HSEsol run on intermetallic HfIrCoIn in F-43m, (110) facet, 4.5 Å thick film finished: computed VBM–CBM gap = 0.0 eV
DFT (r2SCAN) run on intermetallic Y4RhNi in C2/c finished: computed VBM–CBM gap = 0.0 eV
hybrid DFT (HSE06) run on NaAg2Cl3 in I4/mmm, (110) surface, 11.0 Å film finished: computed VBM–CBM gap = 3.2 eV
DFT (r2SCAN) run on Mg4Y3Cu2, (001) film, about 8 Å thick (on the ordered crystal's own axes), with La for the outermost Y finished: computed VBM–CBM gap = 0.0 eV
hybrid DFT (HSE06) run on barium yttrium oxide Ba3Y2O6 in I4/mmm finished: computed VBM–CBM gap = 4.0 eV
HISS run on magnesium boride MgB in R-3m, (11-20) facet, 6.2 Å thick film finished: computed VBM–CBM gap = 0.0 eV
BEEF-vdW run on ordered Ta0.25Nb0.75Se2 in P-3m1 finished: computed VBM–CBM gap = 0.0 eV
r2SCAN+D3(BJ) run on LaI3 in Cmcm, sheet, 3 layers finished: computed VBM–CBM gap = 2.3 eV; vs measured: bulk LaI3 (Cmcm): band gap = 3.3 eV
DFT (PBEsol) run on NiTe in R3m finished: computed VBM–CBM gap = 0.0 eV
hybrid DFT (HSE06) run on intermetallic MgLa2 in P4/mmm, (110) facet, 5.3 Å thick film finished: computed VBM–CBM gap = 0.0 eV
hybrid DFT (HSE06) run on ramsdellite O2Ti in Pnma, (100) facet, 4.7 Å thick film finished: computed VBM–CBM gap = 4.9 eV; vs measured: bulk O2Ti (phase not stated): band gap = 3.0 eV (bulk)
hybrid DFT (HSE06) run on calcium manganese oxide Ca2Mn3O8 in C2/m (remark: not the ground state) finished: computed VBM–CBM gap = 3.4 eV
r2SCAN+D3(BJ) run on Pt3S3SeTe2 in Cm finished: computed VBM–CBM gap = 0.0 eV
hybrid DFT (HSE06) run on nickel zinc silicide Ni8ZnSi2 in Immm, (001) facet, 5.3 Å thick film finished: computed VBM–CBM gap = 0.0 eV
HSE12 run on dysprosium nickel germanide DyNi2Ge2 in I4/mmm finished: computed VBM–CBM gap = 0.0 eV
hybrid DFT (HSE06) run on CaLaPdAu in F-43m, (110) surface, 7.6 Å film finished: computed VBM–CBM gap = 0.0 eV